compound, space group, system, method, remark, result, expt.
AgAu2Ga, F-43m, -, PET-MAD-S 1.6 (machine-learned potential), -, ΔHf 0.01 eV per atom, -
LaNi4Al8, I4/mmm, -, DFT (PBE), -, lattice constant a 8.714 Å; lattice parameter c 5.113 Å, -
ordered TaGe0.5Si1.5, Amm2, -, SevenNet-0 (machine-learned potential), without LO-TO splitting, highest optical phonon frequency at Γ 251 cm⁻¹, -
C15 ZrZn2, Fd-3m, -, DFT (PBEsol), -, density 7.650 g cm⁻³; mean nearest-neighbor separation 2.721 Å; lattice constant a 7.278 Å; avg. NN distance at the Zn site (6 neighbors) 2.573 Å, "density = 7.16 g/cm³ (cubic), a = 7.41 Å (cubic)"
Zn3Ag5, Pm, -, SevenNet-0 (machine-learned potential), -, G_VRH 11.72 GPa; VRH-averaged elastic modulus E 33.57 GPa, -
TaNb2C3, P-6m2, -, DFT (PBEsol), -, N(E) within ~0.2 eV of EF 0.807 states/eV per atom, -
BiSb5Te9, -, "sheet, -1% uniaxial strain in its plane, at right angles to a shortest lattice vector", DFT (PBE), -, electron affinity 4.35 eV, -
low cristobalite (SiO2), -, uniaxial [001] strain of -2%, non-SCC DFTB (tight binding), -, lowest zone-centre optic mode frequency (negative when imaginary) 48.00 cm⁻¹, -
Ca2F3Cl, R3m, -, HSE06@PBE, -, calculated lowest direct bandgap 7.295 eV, -
PbSi11, P3m1, -, GFN1-xTB (tight binding), -, N(E) within ~0.4 eV of EF 0.193 states/eV per atom; G_VRH 32.24 GPa; VRH-averaged elastic modulus E 83.95 GPa; C11 116.1 GPa; C12 46.11 GPa; C13 44.61 GPa, -
ordered Ga0.5Al0.5P, P3m1, -, GFN1-xTB (tight binding), -, cell volume per atom 21.9 Å³/atom, -
NbMoN2, P-3m1, +1.5% biaxial strain in the (0001) plane, DFT (PBEsol), -, N(E) within ~0.2 eV of EF 0.455 states/eV per atom; E(ε) − E(0) 9.195 meV atom⁻¹; average in-plane stress (tensile positive) 9.974 GPa, -
Sr6SiGeO2, Pmma, "(001) biaxial strain, ε∥ = +2.4%, ε⊥ = 0", DFT (PBE), -, mean nearest-neighbor separation 2.727 Å; distance from germanium to the closest atom in its first coordination shell 3.190 Å; maximum distance from Ge to its first-shell neighbors 3.357 Å, -
SnSi3C4, Pmm2, -, RPBE, -, direction-averaged hole mass mh (harmonic mean) 0.628 m_0, -
ordered Sn0.25Ge0.75, P-3m1, (0001)-plane biaxial strain: +0.8%, RPBE, -, cell volume per atom 28.0 Å³/atom, -
CuAu-ordered Ga0.5Al0.5N, -, (001)-plane biaxial strain: -2%, MACE-MPA-0+D3(BJ) (machine-learned potential), without LO-TO splitting, highest optical phonon frequency at Γ 740 cm⁻¹, -
Sn2VSiGe4, Pm, on the lattice of Sn2PbSiGe4, DFT (r2SCAN), -, N(E) within ~0.2 eV of EF 0.413 states/eV per atom; spin polarization near the Fermi level 38.55 %; maximum local spin moment 1.488 μ_B, -
bcc Li, -, relaxed from I-43d, PW91, -, N(E) within ~0.4 eV of EF 0.476 states/eV per atom; energy relative to the body-centred cubic (bcc) structure 0.10 meV atom⁻¹, -
ZrNbCrN3, Imm2, -, optB88-vdW, -, N(E) within ~0.2 eV of EF 0.463 states/eV per atom; spin polarization near the Fermi level 10.79 %; maximum local spin moment 2.370 μ_B, -
alpha-quartz-type FePO4, -, -, DFT (r2SCAN), not the ground state; doubtful, direction-averaged hole mass mh (harmonic mean) 3.720 m_0, -
Sc2InGaO6, Cm, (001)-plane biaxial strain: -1.2%, DFT (PBEsol), -, cell volume per atom 11.7 Å³/atom, -
4H hexagonal Ag, -, relaxed from P63/mmc, WC, doubtful: it includes the strain energy of another functional's geometry, energy relative to the face-centred cubic (fcc) structure 3.35 meV atom⁻¹, -
TiTaNbCo9, Amm2, -, DFT (r2SCAN), "doubtful: the average over energy may be far from the value at the Fermi level itself, and can even change the other way", N(E) within ~0.4 eV of EF 0.727 states/eV per atom, -
Ta3AlC2, P63/mmc, uniaxial [1-100] strain of +2%, DFT (PBE), -, cell volume per atom 13.5 Å³/atom, "unstrained Ta3AlC2 (P63/mmc): volume = 13.32 Å³/atom (293 K, diffraction)"
Rb2KFeF6, Fm-3m, -, DFT (PBE), -, density 3.422 g cm⁻³; mean nearest-neighbor separation 2.273 Å; lattice constant a 9.034 Å; avg. NN distance at the Fe site (6 neighbors) 1.967 Å, "a = 8.869 Å (single crystal, 293 K, single-crystal X-ray diffraction)"
TiNbAlC, P-6m2, -, RPBE, -, N(E) within ~0.2 eV of EF 0.341 states/eV per atom, -
Ba2SrSn3O9, P-3m1, -, rigid-ion Morse (force field), -, lowest zone-centre optic mode frequency (negative when imaginary) 96.35 cm⁻¹, -
Fe2Au3, I4/mmm, -, EAM (force field), -, G_VRH 43.00 GPa; VRH-averaged elastic modulus E 118.4 GPa; C11 247.0 GPa; C12 118.4 GPa; C13 144.0 GPa; C33 161.9 GPa, -
Bi2TiAlO6, Amm2, -, DFT (PBEsol), -, ΔHf -2.14 eV per atom, -
Zn2Cr2MnO8, P21/c, -, DFT (r2SCAN), -, maximum local spin moment 4.380 μ_B, -
Ba2IrO4, I4/mmm, uniaxial [100] strain of +3%, DFT (r2SCAN), -, N(E) within ~0.2 eV of EF 0.514 states/eV per atom; E(ε) − E(0) 6.092 meV atom⁻¹; tension-positive uniaxial stress 4.437 GPa, -
CaO, -, (001)-plane biaxial strain: +1%, r2SCAN+D3(BJ)-ATM, -, static k value 14.4, "unstrained CaO (Fm-3m): static permittivity = 11.8 (283 K, at 2 MHz)"